orthorhombic antiperovskite Ca3SiO (No. 62); evGW0@r2SCAN; theoretical lowest direct bandgap 0.946 eV [observed: band gap 0.87 eV (powder, diffuse reflectance)]
cubic magnesium copper antimonide Mg3Cu3Sb4 (No. 215); r2SCAN+D3(BJ); theoretical band gap 0.00 eV
tetragonal thallium copper selenide TlCuSe (No. 129); r2SCAN+rVV10; lattice constant a 4.021 Å; lattice parameter c 8.308 Å; crystal density 8.576 g/cm³; mean nearest-neighbour distance 2.727 Å [observed: a = 4.087, c = 8.195 Å (X-ray diffraction)]
monoclinic C2H6Zn (No. 14), at 6 GPa; mTASK; effective mass of electrons 0.79 mₑ
orthorhombic Mg-Y-Cu-Au compound Mg3Y2CuAu (No. 38); HSE06; theoretical band gap 0.00 eV
tetragonal rubidium magnesium manganese fluoride Rb2MgMnF6 (No. 123), (001) biaxial strain, ε = +0.5%; r²SCAN (remark: not the ground state); average volume per atom 14.3 Å3/atom
cubic barium manganese niobium oxide Ba2MnNbO6 (No. 225), without spin polarization; AM05; average volume per atom 12.4 Å3/atom
orthorhombic Mn-Pt compound Mn5Pt (No. 65), shear strain of +2.25% between the [001] and [100] directions; r²SCAN; net spin moment 0.00 μ_B/atom
tetragonal Nb-W-Mo compound NbW4Mo5 (No. 123); r²SCAN; elastic stiffness constant C44 115.4 GPa; νH 0.292; longitudinal wave velocity of the polycrystalline aggregate 5.826 km s⁻¹; transverse sound velocity vt of the polycrystalline aggregate 3.157 km s⁻¹; elastic Debye temperature θD 416.9 K
ZrPdGe2 (P4/nmm); r²SCAN; average volume per atom 17.3 Å3/atom
Ba2UP2O10 (C2/m); HSE06; shortest Ba–neighbor distance in the first coordination shell 2.660 Å; longest center-to-vertex distance in the Ba coordination polyhedron 3.333 Å
rhombohedral Sn2Ge5Te7 (No. 166), +1% axial strain in the [0001] direction; r²SCAN; lattice constant a 4.287 Å; lattice parameter c 74.70 Å; crystal density 6.259 g/cm³; mean nearest-neighbour distance 3.027 Å; shortest Ge–neighbor distance in the first coordination shell 3.001 Å; longest center-to-vertex distance in the Ge coordination polyhedron 3.010 Å
orthorhombic Fe-Ni-Mn compound Fe4Ni3Mn (No. 47); r²SCAN (remark: doubtful); polycrystalline shear modulus in the Voigt-Reuss-Hill approximation 43.68 GPa; isotropic Young's modulus in the Voigt–Reuss–Hill (VRH) scheme 120.4 GPa; νH 0.378; longitudinal wave velocity of the polycrystalline aggregate 5.256 km s⁻¹; transverse sound velocity vt of the polycrystalline aggregate 2.328 km s⁻¹; elastic Debye temperature θD 344.5 K
tetragonal Ta-Fe-Ni compound TaFeNi2 (No. 123); GGA-PBEsol; ΔEf -0.27 eV per atom
monoclinic C7H5BrO2 (No. 4); r²SCAN; effective mass of electrons 4.14 mₑ
TiRhCoGe (R3m), -1.6% biaxial strain in the (0001) plane; SevenNet-l3i5 (machine-learned potential); average volume per atom 13.4 Å3/atom
orthorhombic Zr-Co-Ni compound ZrCoNi (No. 63); GGA-PBEsol; ΔEf -0.38 eV per atom
rhombohedral sodium mercury fluoride NaHgF3 (No. 161); GGA-PBEsol; effective mass of electrons 0.47 mₑ
MoCr4Al (F-43m), -0.75% uniaxial strain along [110]; SCAN; electronic density of states near the Fermi level (within about 0.2 eV) 0.539 states/eV per atom
orthorhombic iron cobalt silicide FeCoSi (No. 62), (010) biaxial strain, ε = +2.4%; HISS; net spin moment 1.20 μ_B/atom
cubic indium aluminum oxide In3AlO (No. 221), constrained to the Sc3AlO lattice; GGA-PBEsol; mean nearest-neighbour distance 2.351 Å; average nearest-neighbor distance at the 2-coordinate In site 2.171 Å
orthorhombic Mo-Co-Ni-Ru compound Mo4Co2NiRu (No. 25); GGA-PBEsol; electronic density of states near the Fermi level (within about 0.4 eV) 1.014 states/eV per atom; polycrystalline shear modulus in the Voigt-Reuss-Hill approximation 102.0 GPa; isotropic Young's modulus in the Voigt–Reuss–Hill (VRH) scheme 273.1 GPa; νH 0.338; longitudinal wave velocity of the polycrystalline aggregate 6.297 km s⁻¹; transverse sound velocity vt of the polycrystalline aggregate 3.115 km s⁻¹
tetragonal calcium zinc oxide Ca4ZnO5 (No. 79); GGA-PBEsol (remark: doubtful); directional harmonic mean hole mass ⟨1/mh*⟩⁻¹ 2.353 mₑ
rhombohedral copper magnesium oxide CuMg3O4 (No. 166), constrained to the CdMg3O4 lattice; vdW-DF-C09; net spin moment 0.12 μ_B/atom